strontium dibromide (Pnma); PBEsol ΔSCF, scaled to measurement; Ce³⁺ 4f→5d_1 excitation energy 4.19 eV; emission energy E_em of the 5d → 4f transition of Ce³⁺ 3.68 eV
B2H12Sr3 (C2/m), site: Sr1; PBEsol ΔSCF, scaled to measurement; Ce³⁺ 4f→5d_1 excitation energy 2.07 eV
Ca2ClF13P2 (P-1); PBEsol ΔSCF, scaled to measurement; Ce³⁺ 4f→5d_1 excitation energy 4.43 eV; emission energy E_em of the 5d → 4f transition of Ce³⁺ 4.26 eV
strontium hydride iodide (P4/nmm); PBEsol ΔSCF, scaled to measurement; Ce³⁺ 4f→5d_1 excitation energy 2.98 eV; emission energy E_em of the 5d → 4f transition of Ce³⁺ 2.49 eV
CaF7P (P-1); PBEsol ΔSCF, scaled to measurement; Ce³⁺ 4f→5d_1 excitation energy 4.61 eV; emission energy E_em of the 5d → 4f transition of Ce³⁺ 4.37 eV